First-principles data

According to DFT (LDA), PbTi2SiO8 [P3m1] (at 3 GPa) has a me* of 0.75 m_0.

In the lab, BiCu3S3 (P212121) shows a volume of 19.26 Å³/atom (diffraction). According to DFT-PBE, BiCu3S3 [R-3, #148] has a cell volume per atom of 19.2 Å³/atom.

Measurements on AgP2VSe6 (C2) find a volume of 23.35 Å³/atom (diffraction). According to rev-vdW-DF2, AgP2VSe6 [C2] has a cell volume per atom of 23.2 Å³/atom.

Experimentally, Zn3P2 (P42/nmc) at ambient pressure has a density of 4.55 g/cm³ (288 to 298 K). At the DFT-r2SCAN level, Zn3P2 [Ia-3] (at 10 GPa) shows a lattice parameter a of 10.96 Å, a ρ of 5.206 g/cm^3, an average nearest-neighbor distance of 2.289 Å, a shortest bond length from Zn to its first coordination sphere of 2.281 Å, a maximum first-shell bond length around zinc of 2.535 Å and a relative volume variation of -9.688 %.

At the DFT-PBE level, anatase titanium dioxide (remark: doubtful: it includes the strain energy of another functional's geometry) shows an energy difference ΔE with respect to the C2/c phase of -43.84 meV/atom.

When unstrained ZrSiO4 (I41/amd) is measured, the band gap is 7.1 eV (estimate from synchrotron-excited luminescence spectra). At the DFT-HSE06 level, ZrSiO4 (zirconium silicate) [I-4m2, #119] (at the lattice parameters of ZrTiO4) shows a calculated band-gap energy of 4.81 eV.

According to r²SCANh, Sr2ZrTiO6 [I4/m] has a calculated Eg (direct) of 4.008 eV.

At the DFT-PBE level, AlAsO3 [R3m, #160] shows a lattice parameter a of 5.362 Å, a cell length c of 7.034 Å, a ρ of 4.263 g/cm^3, an average nearest-neighbor distance of 1.860 Å, a shortest bond length from O to its first coordination sphere of 1.859 Å and a maximum first-shell bond length around oxygen of 2.075 Å.

At the PBE+D3(BJ) level, anti-K2NiF4-type Ba4OSb2 (uniaxial strain ε = +1.5% along [110]) shows a strain energy of 1.657 meV/atom and a σ (uniaxial, tension positive) of 0.976 GPa.

As measured, Fe0.5Ni0.5 (alloy, Fm-3m) has an ordered moment of 2.6 μB (for Fe, neutron diffraction and magnetometry). At the DFT (LDA) level, L10 FeNi shows a density of states within about 0.2 eV of the Fermi energy of 0.675 states/eV per atom, an average band velocity magnitude at EF of 4.326 10⁵ m/s, a spin polarisation near the Fermi level of -17.42 % and a largest local spin magnetic moment μ_spin of 2.419 μ_B.

According to WC, Co3F8Li4O [Cm, #8] (biaxially strained by +2% in the (100) plane) has a net magnetization of 0.56 μB/atom.

When As2GaK2Na (Ibam) is measured, the volume is 27.31 Å³/atom (diffraction). At the DFT-PBEsol level, As2GaK2Na [Ibam, #72] shows a cell volume per atom of 27.3 Å³/atom.

At the DFT (LDA) level, Sn2SSe [R-3m] (remark: doubtful: it includes the strain energy of another functional's geometry) shows a formation enthalpy of -0.54 eV atom⁻¹.

According to rev-vdW-DF2, TaMoSe2Te2 [P3m1] (+1.6% biaxial strain in the (0001) plane) has a lattice parameter a of 3.545 Å, a cell length c of 13.41 Å, a ρ of 7.847 g/cm^3, an average nearest-neighbor distance of 2.653 Å, a shortest bond length from Mo to its first coordination sphere of 2.583 Å and a maximum first-shell bond length around molybdenum of 2.745 Å.

At the LDA (VWN) level, SnHfSe4 [Cmmm] shows a calculated band-gap energy of 0.00 eV.

Measurements on unstrained CrTe (NiAs type, P63/mmc) find an ordered moment of 2.45 μB (for Cr). According to WC, NiAs-type chromium monotelluride (biaxially strained by -3% in the (0001) plane) has a density of states within about 0.2 eV of the Fermi energy of 0.740 states/eV per atom, an average band velocity magnitude at EF of 3.582 10⁵ m/s, a spin polarisation near the Fermi level of 23.61 % and a largest local spin magnetic moment μ_spin of 3.075 μ_B.